Calculated properties

1. W₂Ca₃N₆ (I4/mmm): HSE06 hybrid DFT (remark: doubtful: it includes the strain energy of another functional's geometry) formation energy per atom -0.89 eV atom⁻¹
2. SrCaIrPtSn4 (Amm2): SevenNet-l3i5 (machine-learned potential) formation energy per atom -0.66 eV atom⁻¹
3. Al₄Ru₆MoCr (Amm2): r2SCAN+rVV10 (remark: doubtful: it includes the strain energy of another functional's geometry) formation energy per atom -0.55 eV atom⁻¹
4. Au₂NiMo (P4mm): DFT (PBEsol) formation energy per atom 0.04 eV atom⁻¹
5. In₂MnZr₆ (P6̄2m): r2SCAN meta-GGA formation energy per atom -0.21 eV atom⁻¹
6. Hg₂CdZnTe₄ (P4̄2m): r2SCAN meta-GGA formation energy per atom -0.37 eV atom⁻¹
7. Ga₄In₆As₃P₅Sb₂ (Cm): MS0 (remark: doubtful: it includes the strain energy of another functional's geometry) formation energy per atom -0.20 eV atom⁻¹
8. Mn4Cr3Ru (Pmmm): r2SCAN meta-GGA (remark: doubtful) formation energy per atom -0.09 eV atom⁻¹
9. ZrAuAgK₂Te₄ (C222): revTPSS formation energy per atom -0.73 eV atom⁻¹
10. Sn₂AuLi₂ (I4₁/amd): r2SCAN+SOC (remark: doubtful: it includes the strain energy of another functional's geometry) formation energy per atom -0.48 eV atom⁻¹
11. Y10Ga3As3 (P-62m): MACE-MPA-0 (machine-learned potential) formation energy per atom -0.84 eV atom⁻¹
12. AlGa₃N₂P₂ (R3m): HSE06 hybrid DFT formation energy per atom -0.33 eV atom⁻¹
13. ordered Sn₀.₁₂₅Si₀.₈₇₅C (Fmm2): HSE06 hybrid DFT (remark: doubtful: it includes the strain energy of another functional's geometry) formation energy per atom -0.13 eV atom⁻¹
14. Ag₂SeO₄ (Fddd): r2SCAN+D3(BJ) formation energy per atom -0.54 eV atom⁻¹ [observed: formation enthalpy = -422.51 kJ/mol (powder, 298 K, solution calorimetry)]
15. orthorhombic PtSi: DFT (PBEsol) formation energy per atom -0.73 eV atom⁻¹ [observed: formation enthalpy = -120 kJ/mol (298.15 K)]
16. Os₃O₆Br₅Cl (Fmm2): vdW-DF-cx (remark: doubtful: it includes the strain energy of another functional's geometry) formation energy per atom -0.89 eV atom⁻¹
17. Cu₄La₂GeSbP₂ (I2₁2₁2₁): r2SCAN+SOC (remark: doubtful: it includes the strain energy of another functional's geometry) formation energy per atom -0.71 eV atom⁻¹
18. CuGeSiP3 (Cm): DFT-LDA (remark: doubtful: it includes the strain energy of another functional's geometry) formation energy per atom -0.18 eV atom⁻¹
19. AlGaAg₂O₄ (I4̄): DFT (PBEsol) formation energy per atom -1.56 eV atom⁻¹
20. Hg₃S₂Te (Cc): PET-OMAD-S (machine-learned potential) formation energy per atom -0.16 eV atom⁻¹
21. Ni₆ScSi₆ (P6/mmm): HSE06 hybrid DFT formation energy per atom -0.59 eV atom⁻¹
22. B1 CdO: DFT-LDA formation energy per atom -1.49 eV atom⁻¹ [observed: formation enthalpy = -258.4 kJ/mol, or -1.339 eV/atom (cubic, 298 K)]
23. Sr₂SiO₄ (Fddd): HSE06 hybrid DFT formation energy per atom -3.09 eV atom⁻¹ [observed: Sr2SiO4 (phase not stated): formation enthalpy = -2304.5 kJ/mol (298 K)]
24. YGa4 (Imma): r2SCAN+SOC (remark: doubtful: it includes the strain energy of another functional's geometry) formation energy per atom -0.44 eV atom⁻¹
25. Ba2Ir3O9 (I23): DFT (PBEsol) formation energy per atom -1.52 eV atom⁻¹
26. AuIrTi₄ (P4/mmm): vdW-DF-C09 (remark: doubtful: it includes the strain energy of another functional's geometry) formation energy per atom -0.56 eV atom⁻¹
27. Zr2SbP (P63/mmc): DFT (PBEsol) formation energy per atom -1.23 eV atom⁻¹
28. Ag₃NiCo₃Ru (P1): HSE06 hybrid DFT (remark: doubtful: it includes the strain energy of another functional's geometry) formation energy per atom 0.25 eV atom⁻¹
29. RbSeS₂ (P1): optB88-vdW formation energy per atom -0.64 eV atom⁻¹
30. YHBrI (P63mc), sheet, 1 layer: DFT-LDA (remark: doubtful: it includes the strain energy of another functional's geometry) formation energy per atom -1.68 eV atom⁻¹
31. CoSe (R-3m), sheet, 1 layer: rMS-RPBEl (remark: doubtful: it includes the strain energy of another functional's geometry) formation energy per atom -0.08 eV atom⁻¹
32. RuCaO₃ (P6₃22): N12 formation energy per atom -1.77 eV atom⁻¹